{"formula": "Rb₃W₂O₈", "sg": "No. 12", "xc": "DFT-HSE06", "theoretical minimum direct band gap [eV]": 2.64}
{"formula": "ZrSi2-type TiGe₂", "experimental value": "TiGe2 (Fddd): volume 15.97 Å³/atom (diffraction)", "xc": "DFT-r2SCAN", "cell volume per atom [Å3/atom]": 16.1}
{"formula": "β-SnB₄O₇", "xc": "DFT-HSE06", "net magnetic moment μ [Bohr magnetons per atom]": 0.00}
{"formula": "Ba2Ca5AgW8O32", "sg": "P1", "xc": "r²SCAN+U+rVV10", "cell volume per atom [Å3/atom]": 13.6}
{"formula": "La2SbTe", "sg": "P4/mmm", "xc": "r²SCAN+rVV10", "net magnetic moment μ [Bohr magnetons per atom]": 0.00}
{"formula": "ordered Cd₀.₅Zn₀.₅P₂", "sg": "No. 14", "xc": "DFT-r2SCAN", "shear modulus [GPa]": 37, "E [GPa]": 94}
{"formula": "B2 MgO", "experimental value": "MgO (Fm-3m): band gap 7.7 eV (approximate)", "xc": "r²SCAN0", "theoretical energy band gap [eV]": 5.81}
{"formula": "brannerite-type CuV₂O₆(201) surface", "sg": "No. 12", "xc": "r²SCAN+U+rVV10", "VBM depth below vacuum [eV]": 8.39}